Calculated properties

DFT (LDA) predicts that InGaN2 (space group Pna21) has a V/N of 13 Å^3/atom. DFT (r2SCAN) predicts that LuZnAlH (space group P4/nmm) has a V/N of 14 Å^3/atom. DFT (r2SCAN) predicts that SnInRh (space group #216) has a V/N of 21 Å^3/atom. DFT (r2SCAN) predicts that Cd$_{7}$Sc (space group #63) has a V/N of 21 Å^3/atom. DFT (r2SCAN) predicts that MgLiGe (space group #216) has a V/N of 21 Å^3/atom. optB86b-vdW gives NbTaSe$_{2}$Cl$_{2}$ (space group #31) a V/N of 21 Å^3/atom. Experimentally, BiMg2O6P (Pnma) has a volume of 12.25 Å³/atom (diffraction). DFT (r2SCAN) predicts that BiMg$_{2}$O$_{6}$P (space group #62) has a V/N of 12 Å^3/atom. r2SCAN+rVV10 predicts that CsLuInAsTe2 (space group Cmcm) has a V/N of 34 Å^3/atom. DFT (r2SCAN) predicts that Li4PdHg2Cd (space group R-3m) has a V/N of 16 Å^3/atom. In experiments on CaTe (Fm-3m), the volume is 31.93 Å³/atom (diffraction). hybrid DFT (HSE06) gives rock-salt CaTe (space group Fm-3m) a V/N of 32 Å^3/atom. DFT-PBEsol gives Pd4CdAl3 (space group Im-3m) a V/N of 15 Å^3/atom. DFT (r2SCAN) gives AsO (space group P21/c) a V/N of 17 Å^3/atom.